r²SCAN+rVV10 predicts that Sr2CdAs2 (Cmc2_1) has a ΔEf of -1.00 eV per atom.
r2SCAN meta-GGA gives La3HfN4 (P2/c) a density of 8.25 g/cm³, a formation energy with respect to competing phases of 42 meV/atom, a cohesive energy Ec of 6.28 eV per atom and a Fermi-level density of states of 0.20 per eV per atom.
r²SCAN+rVV10 predicts that In2Al2SbAs3 (C2) has a volume of 26.7 Å³/atom.
r2SCAN meta-GGA predicts that Sc4Ti4TeO16 (P-1) has a calculated minimum direct band gap of 2.39 eV.
HSE06 with spin-orbit coupling where it matters, at 300 K gives ZnBe3Se4 (Pm) a hole density-of-states effective mass (HSE06) of 0.59 m0.
HSE06 hybrid DFT predicts that BaMgTe2 (I-42d) has a calculated minimum direct band gap of 2.38 eV and a calculated electronic band gap Eg with SOC included of 2.27 eV.
r²SCAN+U predicts that Ni8Ge8Te7SeO48 (P312) has a compression modulus of 160 GPa.
r2SCAN meta-GGA gives La2Sc2SnGeO (C2/m) a ΔEf of -1.63 eV per atom.
r2SCAN meta-GGA predicts that Ir2TaMo3N3 (P6_3mc) has a rigidity modulus of 174 GPa and a Young modulus of 446 GPa.
DFT (PBEsol) gives TaMoB2 (C2/m) a ΔEf of -0.71 eV per atom.
r2SCAN meta-GGA predicts that the point defect V_Se[0] in MgScAlSe4 (Imma) has a M_tot(with vacancy) − M_tot(pristine) of 0.00 Bohr magnetons.
HSE06 hybrid DFT gives CsLuO2 (P6_3/mmc) a calculated bandgap of 4.00 eV.
r²SCAN+rVV10 predicts that the KBaPdTaO6 (0 0 1) surface (Pnnm) has an E_vac − E_VBM of 6.03 eV.
r2SCAN meta-GGA gives Mn2Co2Al7 (C2/m) a density of 4.61 g/cm³, a formation energy with respect to competing phases of 78 meV/atom, a cohesive energy Ec of 4.03 eV per atom and a Fermi-level density of states of 0.25 per eV per atom.
r2SCAN meta-GGA predicts that TmRh2Si (Cmcm) has a density of 9.74 g/cm³, a formation energy with respect to competing phases of 10 meV/atom and a Fermi-level density of states of 0.38 per eV per atom.
r2SCAN meta-GGA gives SrIr2 (P63/mmc) a compression modulus of 162 GPa. In the lab, SrIr2 (cubic Laves phase C15 (MgCu2 type), Fd-3m) shows a bulk modulus of 148.7 GPa.